Computed values

According to DFT-r2SCAN, the (100) facet of disodium cyanamide (Na2CN2) (C2/m) (t_film = 9.5 Å) has an ionization potential of 4.3 eV.
At the HSE06+D3(BJ) level, a 2D sheet of ZrTeHI (R3m) (1 layer thick) (remark: doubtful) shows an ionization potential of 4.8 eV.
According to HISS, a (101) thin film of PtTe (t ≈ 14 Å, outermost Te atoms replaced with Se) has an ionization potential of 5.8 eV.
At the vdW-DF2 level, the (10-10) surface of wurtzite CdSe (P63mc) (14.9 Å film) shows an ionization potential of 6.0 eV. Measurements on CdSe (P63mc) find an ionisation energy of 6.6 eV (photoemission threshold).